Computed values

We ran r2SCAN+SOC on the (110) surface of La2AsTe in P4/mmm (12.5 Å film) (remark: doubtful) and found that its N(E) within ~0.2 eV of E$_F$ is 0.371 states/eV per atom.

When BiSeI (Pnma) is measured, the electron affinity is 4.1 eV (film, UPS ionisation energy minus the measured optical gap). When a sheet of BiSeI in P2$_1$/m (1 layer) is calculated with HSE06+D3, the electron affinity is 4.4 eV.

We ran optB86b-vdW on $\mathrm{Ta_{Nb}}$ in Hf$_2$NbS$_3$Te$_3$ in P3m1 (1 in 4) and found that its N(E) within ~0.4 eV of E$_F$ is 0.437 states/eV per atom.

We ran DFT-LDA on Nb$_8$V in I4/mmm and found that its N(E) within ~0.4 eV of E$_F$ is 1.438 states/eV per atom.

We ran optB88-vdW on the (0 1 0) surface plane of Mo$_2$C in Pnnm (5.2 Å film) and found that its N(E) within ~0.2 eV of E$_F$ is 0.891 states/eV per atom.

When MgY$_2$Ni in P4/mmm is calculated with r2SCAN+rVV10, the N(E) within ~0.4 eV of E$_F$ is 0.696 states/eV per atom.

We ran HSE06+D3(BJ) on a sheet of Zr$_2$VS$_4$Te$_2$ in Cm (2 layers) and found that its net spin moment is 0.2 μ_B/atom.

We ran OFR2 on ordered Cr$_3$Sn$_{0.75}$Si$_{0.25}$ in Fm-3 and found that its N(E) within ~0.4 eV of E$_F$ is 0.910 states/eV per atom.